Crystal & Space group & Case & Theory & Remark & Result & experiment \\
\hline
ScNi4Sn & F-43m & - & PBE & - & mean atomic volume 13.8 Å³ per atom & volume 13.67 Å³/atom (diffraction) \\
FeCl2F & Fddd & - & r2SCAN+U & - & computed minimum direct band gap 2.40 eV & - \\
potassium sulphate & P6$_3$mc & - & HSE06 & - & mean atomic volume 17.6 Å³ per atom & K2SO4 (Pnma): volume 15.36 Å³/atom (200 K, diffraction) \\
Sr$_2$CuAuAs$_2$ & Pmmn & - & HSE06 & - & computed minimum direct band gap 0.26 eV & - \\
K$_8$Pb & I4/mmm & - & r2SCAN & - & maximum on-site magnetic moment 0.52 μ_B; saturation magnetisation μ_0M_s 0.04 T; magnitude of the spin polarization at the Fermi level 40 %; E(lowest non-FM order) − E(FM) 84 meV per magnetic atom & - \\
Li$_2$GdGaS$_4$ & I$\bar{4}$2m & - & r2SCAN & - & computed minimum direct band gap 1.84 eV & - \\
Be2InF7 & C2 & - & PBE & - & heat of formation -2.92 eV per atom & - \\
Pb2LuSbO6 & R-3 & - & HSE06 & - & computed E$_{gap}$ 4.01 eV & - \\
LaLuTe3 & Cmcm & start: r²SCAN & GW (G0W0@r2SCAN) & - & computed E$_{gap}$ 1.07 eV & - \\
LiNiPtGa$_4$ & P4/mmm & - & r2SCAN & - & computed E$_{gap}$ 0.00 eV & - \\
AlBO3 & P6322 & - & HSE06 & - & computed E$_{gap}$ 5.48 eV & - \\
V$_4$Si$_2$O$_{11}$ & P1 & - & PBE+U & the magnetic order is undecided & maximum on-site magnetic moment 1.45 μ_B; saturation magnetisation μ_0M_s 0.00 T; E(lowest non-FM order) − E(FM) -20 meV per magnetic atom & - \\
TlAgS & Pnma & gap: HSE06, wavelength: 589, thickness: 500 & r2SCAN with independent particles and HSE06's gap & - & spread in the absorption edge across light polarizations 0.21 eV; α(589 nm) 8.45 per μm; photovoltaic efficiency limit for an absorber thickness of 500 nm 27.2 %; independent-particle electronic dielectric constant 10.80 & - \\
manganese dioxide & Pa$\bar{3}$ & - & r2SCAN & - & net magnetization 0.00 μB/atom & - \\
Sr$_4$CaPtPb$_2$ & Fmmm & - & r2SCAN & - & volumetric mass density 5.96 g/cm3; formation energy with respect to competing phases 62 meV per atom; energy of cohesion 3.29 eV per atom; N(E$_F$) 0.50 per eV per atom & - \\
ScAgSn & Pnma & no spin & r2SCAN & - & heat of formation -0.48 eV per atom & - \\
HgSe & R-3 & - & r2SCAN+rVV10 & - & computed E$_{gap}$ 1.68 eV & HgSe (F-43m): band gap 0.0 eV (zero-gap material) \\
K$_2$MnO$_3$ & Cmcm & - & r2SCAN+U & - & volumetric mass density 3.00 g/cm3 & K2MnO3 (phase not stated): density 3.071 g/cm³ (298 K) \\
Mn2O3(OH) & P21 & - & r2SCAN+U & - & maximum on-site magnetic moment 3.23 μ_B; saturation magnetisation μ_0M_s 1.33 T; magnitude of the spin polarization at the Fermi level 100 %; E(lowest non-FM order) − E(FM) 47 meV per magnetic atom & - \\
NaY2FeO4 & P-3m1 & - & r2SCAN+U & - & maximum on-site magnetic moment 2.80 μ_B; saturation magnetisation μ_0M_s 0.00 T; E(lowest non-FM order) − E(FM) -23 meV per magnetic atom & - \\
LiMgAs & F$\bar{4}$3m & - & HSEsol & - & computed E$_{gap}$ 1.87 eV & - \\
NO3Cl & P21 & - & rev-vdW-DF2 & - & lattice energy (E$_{latt}$) 36.2 kJ mol⁻¹ & - \\
SiBCP & R3m & - & PBE & - & heat of formation -0.27 eV per atom & - \\
Sc2PdAl3 & R-3m & - & the RPA on formation and cohesion (on PBEsol's orbitals) & - & formation energy in the random phase approximation -0.71 eV per atom; cohesive energy in the random-phase approximation 4.11 eV per atom & - \\
Sc$_2$RuZn$_5$ & Pn$\bar{3}$m & - & r2SCAN & - & heat of formation -0.27 eV per atom & - \\
bismuth dioxide & C2/c & - & r2SCAN & - & volumetric mass density 9.31 g/cm3; formation energy with respect to competing phases 31 meV per atom; energy of cohesion 3.72 eV per atom & - \\
TcCo$_2$RhP$_2$ & Pmn2$_1$ & - & r2SCAN+rVV10 & - & heat of formation -0.56 eV per atom & - \\
RbSiBO$_4$ & F$\bar{4}$3m & - & PBE & - & heat of formation -2.44 eV per atom & - \\
BaB2O4 & R-3c & - & r2SCAN & - & ε$_∞$ (r2SCAN) 2.62 & - \\
calcium ruthenium trioxide & Pnma & - & r2SCAN & - & heat of formation -2.08 eV per atom & - \\
Hf$_5$NiAu$_4$ & P4/n & - & PBE & - & volumetric mass density 15.16 g/cm3; formation energy with respect to competing phases 50 meV per atom; energy of cohesion 5.39 eV per atom; N(E$_F$) 0.59 per eV per atom & - \\
Na$_3$LaBi$_2$ & P$\bar{3}$m1 & - & r2SCAN with spin-orbit coupling & - & VBM spin splitting (r2SCAN) 0.000 meV; Rashba spin-orbit coupling strength at the top of the valence band in r2SCAN 0.00 eV Å; r²SCAN spin-splitting energy ΔE at the CBM 0.000 meV; CBM Rashba splitting parameter calculated with r²SCAN 0.00 eV Å; valley splitting Δ$_v$ of the valence band edge at the r²SCAN level 0.000 meV & - \\